DFT results

Within r2SCAN, monoclinic InPd2Sr2 (C2/c, No. 15) is found to have a calculated density of 6.50 g/cm³, a formation energy with respect to competing phases of -37 meV per atom, an atomization energy per atom of 3.55 eV atom⁻¹ and a D(E_F) of 0.31 per eV per atom.
hexagonal MoS2 (moly disulfide) (P-6m2, No. 187) was studied in r²SCAN+D4 with independent particles and r²SCAN+D4's gap, where its high-frequency dielectric constant ε_∞ in the independent-particle approximation equals 11.45 and its polarization-dependent absorption edge shift equals 0.81 eV. In the lab, MoS2 (2H, P63/mmc) shows an electronic permittivity of 6.25 (single crystal, along c, 298 K, infrared reflectance).
Within HSE06, rhombohedral Ho5O7Cl (R-3m, No. 166) (remark: 4f levels left out) is found to have a theoretical minimum direct band gap of 6.10 eV.
Within r²SCANh, AcBiO2Se (Cm) is found to have a theoretical bandgap energy of 2.7 eV.
Ruddlesden–Popper Ti2Nd2O5S2 was studied in r2SCAN (remark: 4f levels left out), where its theoretical bandgap energy equals 1.2 eV.
monoclinic Ba7B16O31 (C2, No. 5) was studied in r2SCAN, where its static dielectric constant equals 7.
Within r2SCAN, orthorhombic PdSiS (Pca21, No. 29) is found to have a volume of 16 Å^3/atom.
HfTi2S6 (C2/m) was studied in HSE06, where its theoretical minimum direct band gap equals 1.26 eV.
orthorhombic Au3Cs (Pmmm, No. 47) was studied in r2SCAN, where its theoretical bandgap energy equals 0.0 eV.
Within r²SCAN+rVV10, Sr4Ge4SeS7 (P21) is found to have a volume of 24 Å^3/atom.
Within r2SCAN, OsP2 (P21/m) (no spin) is found to have a volume of 16 Å^3/atom. Measurements on OsP2 (Pnnm) find a volume of 14.64 Å³/atom (diffraction).
Within r²SCAN+rVV10, monoclinic B2S2O9 (C2, No. 5) is found to have a calculated density of 2.81 g/cm³, a formation energy with respect to competing phases of -56 meV per atom and an atomization energy per atom of 5.20 eV atom⁻¹.